Calculations on C6H6Cl2CuN4 (P2_1) with r2SCAN+rVV10 yield a volume of 11 Å³ per atom. As measured, it has a volume of 11.55 Å³/atom (298 K, diffraction). Calculations on GdIr2Si2 (P4/nmm) with DFT-r2SCAN yield a volume of 17 Å³ per atom. With r2SCAN+rVV10, we obtain for KAg2ReBr8 (P-1) a volume of 29 Å³ per atom. With r2SCAN+rVV10, we obtain for Rb3Tl3MgCl8 (R-3m) a volume of 34 Å³ per atom. With r2SCAN+rVV10, we obtain for K2NaScCl6 (P2_1/c) a volume of 26 Å³ per atom. With DFT-r2SCAN, we obtain for ThGaAl (P-6m2) a volume of 23 Å³ per atom. Calculations on Sr3Ni2Ir7 (R-3m) with DFT-r2SCAN yield a volume of 18 Å³ per atom. With DFT-r2SCAN, we obtain for Sc2NiSi (Amm2) a volume of 17 Å³ per atom. Calculations on Ru3B (Cmcm) with DFT-r2SCAN yield a volume of 12 Å³ per atom. Calculations on Fe2Rh5ZnB2 (P4/mbm) with DFT-r2SCAN yield a volume of 12 Å³ per atom. Calculations on LaFeRuP2 (I-4m2) with DFT-r2SCAN yield a volume of 17 Å³ per atom. With r2SCAN+U, we obtain for CaNi(CO3)2 (R-3) a volume of 11 Å³ per atom. With r2SCAN+rVV10, we obtain for LiAc2USe6 (R3) a volume of 28 Å³ per atom. Calculations on KBH4 (P42/nmc) with DFT-r2SCAN yield a volume of 12 Å³ per atom. Measurements on it find a volume of 12.01 Å³/atom (diffraction). With r2SCAN+rVV10, we obtain for RbKHg2Br6 (R3) a volume of 32 Å³ per atom. Calculations on Zr2Se2S (Immm) with DFT-r2SCAN yield a volume of 22 Å³ per atom. With DFT-r2SCAN, we obtain for La2AgSn (Fm-3m) a volume of 30 Å³ per atom. With r2SCAN+rVV10, we obtain for Ac3SbS6 (Cmc2_1) a volume of 30 Å³ per atom. With DFT-r2SCAN, we obtain for NiIn3 (Pnma) a volume of 20 Å³ per atom. Calculations on CrAgAl2 (P4/mmm) with DFT-r2SCAN yield a volume of 15 Å³ per atom. Calculations on C12H10Cu3N36O2 (P-1) with r2SCAN+rVV10 yield a volume of 10 Å³ per atom. With r2SCAN+rVV10, we obtain for Cs3TlCd2Br8 (P-3m1) a volume of 40 Å³ per atom. Calculations on Sc4Ir2In5 (P2/m) with DFT-r2SCAN yield a volume of 21 Å³ per atom. Calculations on C6H16Cl4N2Pb (P2_1/c) with r2SCAN+rVV10 yield a volume of 12 Å³ per atom. As measured, it has a volume of 12.00 Å³/atom (173 K, diffraction). Calculations on Sc2HfZr4 (R3m) with DFT-r2SCAN yield a volume of 24 Å³ per atom. With DFT-r2SCAN, we obtain for Y2Ni3PtGe4 (P-4m2) a volume of 16 Å³ per atom. With DFT-r2SCAN, we obtain for Mn5Ru6Ga (Cmmm) a volume of 13 Å³ per atom. With DFT-r2SCAN, we obtain for CaAg2ZrF8 (Pmmm) a volume of 14 Å³ per atom. Calculations on AgBi2IrO6 (R3) with DFT-r2SCAN yield a volume of 14 Å³ per atom. Calculations on Mn2O3 (R-3) with r2SCAN+U yield a volume of 10 Å³ per atom. In the lab, Mn2O3 (Ia-3) shows a volume of 10.48 Å³/atom (diffraction). Calculations on C7H9NO3 (P2_12_12_1) with r2SCAN+rVV10 yield a volume of 9 Å³ per atom. With DFT-r2SCAN, we obtain for AgAuSn (R-3m) a volume of 22 Å³ per atom.